{"compound": "NaInSnO4", "space_group": "Pmc2_1", "method": "DFT-r2SCAN", "ρ [g/cm³]": 6.19, "formation energy ΔEcp relative to the most competing phases [meV per atom]": -5, "energy of cohesion [eV atom⁻¹]": 4.48}
{"compound": "Ta5GaSi3", "space_group": "Pnma", "system": "(121) surface", "method": "DFT-r2SCAN", "workfunction [eV]": 4.43}
{"compound": "Nd2Si3O9", "space_group": "P6_3/mcm", "method": "HSE06 with spin-orbit coupling where it matters, over all directions", "remark": "without spin-orbit coupling", "me* [m_0]": 0.64}
{"compound": "Ga2O3", "space_group": "Pnma", "system": "interstitial H", "method": "the study of a defect in DD-RSH-CAM (on r²SCAN+rVV10's structures)", "interstitial H donor level below the CBM (DD-RSH-CAM) [eV]": 0.26, "DD-RSH-CAM acceptor transition level of the defect relative to the valence band maximum [eV]": 5.50, "distance of the deepest charge transition level from the closer band edge, calculated with DD-RSH-CAM [eV]": 0.26}
{"compound": "TeSe5", "space_group": "C2", "method": "r²SCAN+rVV10", "bulk elastic modulus [GPa]": 21}
{"compound": "scheelite-type CaMoO4", "space_group": "I41/a", "system": "ion: Cu, by: interstitial, directions: 1", "method": "r²SCAN (on a learned potential's structures, which DFT didn't relax again where its forces were small, with any size correction from that potential's own relaxations)", "Em (Cu_i, lowest-barrier path) [eV]": 1.12}
{"compound": "SmPt4In", "space_group": "F-43m", "method": "DFT-r2SCAN", "formation enthalpy [eV atom⁻¹]": -0.89}
{"compound": "BaCaLa6Cu4N8", "space_group": "Amm2", "method": "DFT-r2SCAN", "formation enthalpy [eV atom⁻¹]": -1.05}
{"compound": "La5ON4", "space_group": "I4/m", "system": "(100) face", "method": "DFT-PBEsol", "surface energy [J/m2]": 0.86}
{"compound": "ScHf4Ir2Cu3Sn2Ge3", "space_group": "C2", "method": "DFT-r2SCAN", "formation enthalpy [eV atom⁻¹]": -0.61}
{"compound": "Cu3AsS4", "space_group": "Pmn21", "measured": "band gap 1.24 eV", "method": "HSE06+D3", "calculated VBM–CBM gap [eV]": 1.40}
{"compound": "Tc3Ni", "space_group": "P6_3/mmc", "method": "DFT-r2SCAN", "bulk elastic modulus [GPa]": 307}
{"compound": "Cu3Al2W2O12", "space_group": "Pn-3", "method": "r²SCAN+U", "V/N [Å³ per atom]": 10.1}
{"compound": "Hf3CuBe5", "space_group": "P-62m", "system": "(30-32) surface", "method": "DFT-r2SCAN", "workfunction [eV]": 3.92}
{"compound": "Nb4C2SeCl2", "space_group": "R3m", "method": "optB86b-vdW", "net magnetic moment μ [μB per atom]": 0.00}
{"compound": "Al35VN36", "space_group": "P3m1", "method": "DFT-r2SCAN", "G [GPa]": 128, "Young modulus [GPa]": 320}
{"compound": "Na4RhH5", "space_group": "I4/m", "method": "r²SCAN+rVV10", "formation enthalpy [eV atom⁻¹]": -0.23}
{"compound": "CsSc2Sb2", "space_group": "I4/mmm", "method": "r²SCAN+rVV10", "V/N [Å³ per atom]": 36.5}
{"compound": "alpha-iron phosphate", "method": "DFT-HSE06", "net magnetic moment μ [μB per atom]": 0.00}
{"compound": "Cs2Zn3S4", "space_group": "Ibam", "system": "neutral Zn vacancy (VZn)", "method": "DFT-r2SCAN", "ΔM_tot per vacancy [μ_B]": 0.00}
{"compound": "Ho6Ni13Si3", "space_group": "R-3m", "method": "DFT-r2SCAN", "ρ [g/cm³]": 9.36, "formation energy ΔEcp relative to the most competing phases [meV per atom]": 16, "density of states at the Fermi level [per eV per atom]": 0.54}
{"compound": "YBiO4", "space_group": "P2/c", "method": "DFT-HSE06", "calculated VBM–CBM gap [eV]": 2.16}
{"compound": "TiPt2Cd", "space_group": "I4/mmm", "method": "DFT-r2SCAN", "calculated VBM–CBM gap [eV]": 0.00}
{"compound": "LaHfN2", "space_group": "R-3m", "method": "DFT-PBEsol", "net magnetic moment μ [μB per atom]": 0.00}